Simulation summary

NiRb₂Br₄Cl₂ in No. 139
functional: GGA-PBEsol
volume: 27.8 Å³ per atom

Sr5Ga2Sn in Fmmm, neutral Sr vacancy (8-fold site), 32-atom cell
functional: r²SCAN
density of states within about 0.4 eV of the Fermi level: 0.670 states/eV per atom

CuAu-ordered CuInS2 in P-4m2
functional: DFT-LDA
remark: doubtful: it includes the strain energy of another functional's geometry
formation energy: -0.57 eV per atom
measured: CuInS2 (I-42d): formation enthalpy -0.5744 eV/atom

hafnium tantalum tungsten silicide (HfTaW₂Si₂) in No. 42
functional: OFR2
density of states within about 0.2 eV of the Fermi level: 0.717 states/eV per atom

MgY2Cu2 in P4/mbm, (100) surface, 3.8 Å film
functional: GGA-PBEsol
remark: doubtful
density of states within about 0.2 eV of the Fermi level: 0.837 states/eV per atom

Hg₂Sn₄S₃Te₃ in No. 6
functional: r²SCAN
onset of strong absorption (10 per μm): 1.276 eV
reflectance at 589 nm: 48.66 %
refractive index at 589 nm: 3.865
extinction coefficient at 589 nm: 2.538
refractive index at 193 nm: 1.335
extinction coefficient at 193 nm: 1.774

Ba3Zn4Ge2 in C2/m, neutral Ba vacancy (site 2 of 2), 27-atom cell, from the pure elements
functional: r²SCAN
formation energy: 2.82 eV

Zn₂Cd₂Se₃Te in No. 8, As_Se (site 1 of 6), 1 in 12
functional: GGA-PBEsol
remark: doubtful: it relaxed to a cell whose proportions differ from the given one's by over 8%
substitution energy: 1.81 eV

Ti₃Hf₃C₂N₄ in No. 156, Mo_Hf (site 2 of 3), 1 in 12
functional: TM
remark: doubtful: it includes the strain energy of another functional's geometry
substitution energy: 2.67 eV

clinopyroxene FeNaGe₂O₆
functional: PBEsol+DMFT
remark: not the ground state
largest lasting moment of a d shell in the paramagnet: 4.723 μB
largest instantaneous moment of a d shell: 4.748 μB

intermetallic PdSn₅ in No. 69
functional: GGA-PBEsol
density of states within about 0.4 eV of the Fermi level: 0.441 states/eV per atom

silver gold indium antimonide (AgAu₅In₄Sb₄) in No. 2
functional: GGA-PBEsol
density of states within about 0.4 eV of the Fermi level: 0.380 states/eV per atom

Zr₃HfSb₂As₂ in No. 156, neutral V_Zr (site 3 of 3), 32-atom cell
functional: BEEF-vdW
density of states within about 0.4 eV of the Fermi level: 0.456 states/eV per atom

calcium iridium platinum silicide (CaIrPtSi₂) in No. 129, (100) face, 8.2 Å film
functional: r²SCAN
surface energy: 1.58 J/m²

hafnium gallium nitride (Hf₂GaN) in No. 166, Ta_Hf, 1 in 14
functional: r²SCAN
lattice constant a: 3.192 Å
lattice constant c: 20.73 Å
mean distance from the doped site to its 3 nearest neighbours: 2.178 Å
change in volume per atom: -0.788 %

intermetallic Pd₈AuSn₂ (001) in No. 71, 12.0 Å film
functional: GGA-PBEsol
surface energy: 1.63 J/m²

KHBr₂ (112̄0) in No. 194, 10.2 Å film
functional: HSEsol
ionization potential: 7.33 eV

InF3 in R-3c, Pb substituting for In, under -1.5% of biaxial strain in the (0001) plane, 1 in 8
functional: DFT-LDA
net spin moment of the cell: 0.965 μB
largest spin moment on one atom: 0.194 μB

intermetallic UPtGa₅ in No. 123, Al_Ga (12-fold site), 5% Al
functional: GGA-PBEsol
remark: not the ground state
lattice constant a: 4.296 Å
lattice constant c: 6.723 Å
mean distance from the doped site to its 12 nearest neighbours: 2.942 Å
change in volume per atom: 0.021 %

intermetallic NbMnRuIr (110) in No. 216, 4.4 Å film
functional: GGA-PBEsol
work function: 4.55 eV

RhCo3Pt in R3m, (11-20) surface, 5.2 Å film
functional: GGA-PBEsol
net magnetic moment: 1.33 μB per atom

Ti₃Si₂Ge₄ in No. 5
functional: vdW-DF-cx
remark: doubtful: it includes the strain energy of another functional's geometry
energy of mixing from TiSi2 and TiGe2 in the P6222 structure: 20.75 meV/atom

intermetallic Nb₄Mo₈Ir₃Rh in No. 8
functional: HSE
density of states within about 0.4 eV of the Fermi level: 0.784 states/eV per atom

magnesium chromium fluoride (MgCrF₆) in No. 148, Fe_Cr, 1 in 4
functional: r2SCAN+rVV10
substitution energy: 3.09 eV

intermetallic Pt₄PdAu in No. 123
functional: vdW-DF2
remark: doubtful: it includes the strain energy of another functional's geometry
formation energy: 0.17 eV per atom

barium hafnium nitride (BaHfN₂) in No. 129, In_Hf, 1 in 8
functional: HSE
computed gap between filled and empty levels: 0.000 eV

SnAg₁₁P₄Se₁₆ in No. 8
functional: GGA-PBEsol
lattice constant a: 13.44 Å
lattice constant b: 16.59 Å
lattice constant c: 9.437 Å

intermetallic WPd₁₂ in No. 204, neutral W_Pd, 26-atom cell, W-rich
functional: HSE
remark: doubtful: it includes the strain energy of another functional's geometry
formation energy: 0.15 eV

intermetallic V₃WRh₈ in No. 12
functional: PET-MAD-S 1.6 (machine-learned potential)
shear modulus (Hill average): 84.41 GPa
Young's modulus (Hill average): 224.9 GPa
highest zone-centre vibration of the computed cell: 281.0 cm⁻¹
energy of mixing from WRh2 and VRh2 in the I4/mmm structure: 5.033 meV/atom
Poisson's ratio (Hill average): 0.332
longitudinal speed of sound in a polycrystal: 5.378 km/s

intermetallic Ir₂Al₃ in No. 164, neutral V_Al (6-fold site), 45-atom cell
functional: r²SCAN
mean outward shift of the defect site's first shell of neighbours: -0.065 Å
largest shift of a host atom: 0.067 Å

strontium vanadium cobalt phosphide (SrVCoP₂) in No. 119
functional: GGA-PBEsol
net magnetic moment: 0.09 μB per atom

Mg4Zn3O7 in Imm2, N substituting for O (site 4 of 7), 14.3% N
functional: vdW-DF2
remark: doubtful
net spin moment of the cell: 0.333 μB
largest spin moment on one atom: 0.182 μB